Simulation summary

compound  symmetry  case  theory  remark  result  expt.
ScP  P63/mmc  -  PBEsol  -  volume per atom 22 Å³ per atom  ScP (Fm-3m): volume = 18.74 Å³/atom (diffraction)
CrN  P-6m2  -  PBEsol  -  min. optical phonon freq. at Γ (imag. as negative) 597.2 cm-1  -
AgCoZr2  Amm2  -  PBE  -  density of states N(E) averaged over approximately E_F ± 0.2 eV 0.868 states/eV per atom; average Fermi velocity 2.131 10⁵ m/s  -
CdO  -  two-dimensional structure, both in-plane lattice constants changed by +2.4%  rSCAN  -  conduction band minimum below the vacuum level 4.3 eV  -
ordered AlP0.6As0.4  I-4m2  -  PET-OMat-S+D3(BJ) (machine-learned potential)  -  G_H 43.62 GPa; Hill Young's modulus E_H 111.2 GPa; single-crystal elastic constant C11 149.6 GPa; single-crystal elastic constant C12 34.97 GPa; single-crystal elastic constant C13 63.08 GPa; single-crystal elastic constant C33 119.8 GPa  -
CoNaCl3  Cmcm  under biaxial strain of +0.8% in the (001) plane  PBE  doubtful: the cell isn't fully relaxed  theoretical bandgap 0.0 eV  -
Zn2NCl  -  two-dimensional structure  WC  doubtful  conduction band minimum below the vacuum level 3.7 eV  -
InS  P63/mmc  -  PBE+D3(BJ)  -  min. optical phonon freq. at Γ (imag. as negative) 21.25 cm-1  -
cubic perovskite CsCdF3  Pm-3m  -2% biaxial strain in the (001) plane  PET-OMat-S (machine-learned potential)  -  volume per atom 19 Å³ per atom  -
smithsonite (ZnCO3)  R-3c  -  PBEsol  -  min. optical phonon freq. at Γ (imag. as negative) 150.8 cm-1; average ε_∞ 3.486; isotropically averaged refractive index n(λ → ∞) 1.867; birefringence Δn (n_e − n_o) -0.255  refractive index = 1.7, size of the birefringence = 0.23 (smithsonite, at 589 nm)
NbTiSr2O6  P4/mmm  under biaxial strain of -1.2% in the (110) plane  WC  -  volume per atom 12 Å³ per atom  -
ordered NbS0.5Se1.5  P3m1  -  rVV10  -  density of states N(E) averaged over approximately E_F ± 0.2 eV 0.931 states/eV per atom  -
AlTi6SiC4  P-6m2  -  optB88-vdW  -  density of states N(E) averaged over approximately E_F ± 0.4 eV 0.318 states/eV per atom  -
Pb3Pd8Si  P-6m2  -  PET-MAD-S 1.6 (machine-learned potential)  -  volume per atom 17 Å³ per atom  -
MoNb2ZrN4  P2/m  -  PBEsol  -  density ρ 8.294 g/cm3; average nearest-neighbour interatomic distance 2.198 angstrom; length of lattice vector a 5.058 angstrom; unit cell dimension b 2.929 angstrom; lattice constant c 5.797 angstrom; conventional-cell β 90.14 °  -
TiSnPb2O6  Fm-3m  -  PBE  -  electron effective mass 0.31 m_e  -